Computed values

[HSE06@PBE] BrCl2Cs3 (space group P-6m2): calculated minimum direct energy gap = 5.702 eV
[TASK] intermetallic PuIn2 (space group Cmmm), biaxial ε_∥ = +0.75%, (100) plane (remark: not the ground state): magnetic moment per atom = 0.00 Bohr magnetons per atom
[HSE06@PBE] In3GaTe4, sheet, +1.5% uniaxial strain along a shortest lattice vector: E_vac − E_CBM = 3.89 eV
[DFT-HSE06] Sc2SbS (space group R-3m), on the lattice of Sc2BiS: elastic stiffness c13 = 51.55 GPa, elastic stiffness c33 = 138.9 GPa, elastic stiffness c44 = 62.11 GPa, ν_VRH = 0.224, longitudinal sound velocity v_l (polycrystalline) = 5.535 km s⁻¹, polycrystalline shear wave velocity = 3.299 km s⁻¹
[DFT-r2SCAN] GaO4P (space group C2/m): electron effective mass = 0.40 m_e
[DFT-HSE06] intermetallic HfFe2Al (space group Fm-3m), uniaxial strain ∥ [110]: +2%: magnetic moment per atom = 0.25 Bohr magnetons per atom
[DFT-HSE06] barium zirconium titanium oxide (Ba3ZrTi2O9) (space group Pmm2): calculated energy gap = 3.58 eV
[sX-LDA] AgCu2VSe4 (space group P-42m): calculated minimum direct energy gap = 1.617 eV
[rVV10] C16H10HgN4S4 (space group C2) (remark: doubtful: the cell isn't fully relaxed): atomic volume = 12.3 Å³/atom; vs expt.: volume 12.51 Å³/atom (105 K, diffraction)
[DFT-r2SCAN] Ir3Co4Ru (space group Cm): magnetic moment per atom = 1.30 Bohr magnetons per atom
[DFT-PBEsol] RuNi2AlC (space group P4/mmm) (remark: without LO-TO splitting): highest-frequency Γ mode without LO–TO splitting = 653 cm^-1
[DFT-HSE06] MgHg3S4 (space group R3m), on the lattice of MgCd3S4: calculated minimum direct energy gap = 0.999 eV
[DFT-PBEsol] OS2ScY (space group P4/nmm): density = 3.916 g/cm³, mean nearest-neighbour distance = 2.344 Å, a-axis lattice constant = 3.724 Å, c = 13.09 Å, Y-site bond length averaged over the 4 nearest neighbours = 2.196 Å
[rVV10] beta-acetonitrile (C2H3N) (space group Cmc21) (remark: doubtful): hole eff. mass (directional harmonic avg.) = 1.752 m_e
[DFT-PBEsol] lutetium manganese selenide (LuMn6Se8) (space group Fm-3m), uniaxial strain ∥ [111]: +1% (remark: not the ground state): atomic volume = 28.1 Å³/atom
[MACE-MPA-0 (machine-learned potential)] Ba2OHI (space group P1): total energy with respect to the C2/m-ordered phase = 43.82 meV per atom
[DFT-PBEsol] wurtzite AlN (space group P63mc), +1.12% shear strain between [11-20] and [1-100]: hole eff. mass (directional harmonic avg.) = 0.677 m_e, strain-induced change in total energy = 0.486 meV per atom, τ = 1.338 GPa
[optB88-vdW] intermetallic Zn6Sn (space group R-3m), same cell size and shape as Ag6Sn: density of electronic states g(E) within roughly 0.2 eV on either side of the Fermi level = 0.375 states/eV per atom
[DFT-r2SCAN] intermetallic CrVCo4Al2 (space group R-3m) (remark: doubtful: it includes the strain energy of another functional's geometry): formation energy per atom = -0.36 eV per atom
[DFT-PBEsol] CrH3Li3O3 (space group R3) (remark: doubtful): electron effective mass = 4.74 m_e
[DFT-PBEsol] scandium copper phosphide (ScCu3P2) (space group P-3m1), same cell size and shape as YCu3P2: density of electronic states g(E) within roughly 0.2 eV on either side of the Fermi level = 0.108 states/eV per atom, G_H = 20.78 GPa, modulus of elasticity (Hill average) = 58.21 GPa, elastic stiffness c11 = 190.3 GPa, elastic stiffness c12 = 96.83 GPa, elastic stiffness c13 = 59.80 GPa
[MN12-SX] aluminum silicide (Al6Si5) (space group R-3c), uniaxial strain ∥ [0001]: -1%: calculated energy gap = 1.13 eV
[DFT-r2SCAN] C3SiSn4 (space group P-6m2): calculated energy gap = 0.00 eV
[revM06] FOP (space group P2_1), uniaxial strain ∥ [001]: +3.6% (remark: doubtful: the cell may not be fully relaxed): calculated minimum direct energy gap = 7.430 eV
[DFT-HSE06] W (space group Im-3m), -0.75% uniaxial strain along [111]: calculated energy gap = 0.00 eV; vs expt.: unstrained W (Im-3m): band gap 0 eV (a metal, no gap)
[DFT-r2SCAN] silver indium telluride (AgInTe2) (space group I-42d), biaxial ε_∥ = +0.5%, (100) plane: strain-induced change in total energy = 0.209 meV per atom, mean in-plane stress σ_∥ (positive = tensile) = 0.203 GPa
[MACE-MPA-0 (machine-learned potential)] intermetallic Ag12Al5Sn (space group P-62m): lowest ω_opt(Γ) (< 0 if imaginary) = 51.33 cm^-1
[HSEsol] intermetallic YbFeIn2 (space group Cmcm): calculated energy gap = 0.00 eV
[rev-vdW-DF2] intermetallic Au2InGa2 (space group P6_3/mmc), +3% [0001] uniaxial strain, lateral dimensions fixed: density of electronic states g(E) within roughly 0.2 eV on either side of the Fermi level = 0.357 states/eV per atom, strain-induced change in total energy = 8.521 meV per atom, longitudinal stress in uniaxial tension (+) or compression (−) = 3.998 GPa
[HSE06+D3] C10H2F4O2Te (space group P-1): electron effective mass = 1.12 m_e
[r2SCAN+rVV10] niobium molybdenum sulfide (NbMoS4) (space group P-3m1), same cell size and shape as NbMoSe4: mean nearest-neighbour distance = 2.477 Å, S-site bond length averaged over the 3 nearest neighbours = 2.477 Å
[LDA (VWN)] Zr4PbCdC2 (space group P-6m2): calculated energy gap = 0.00 eV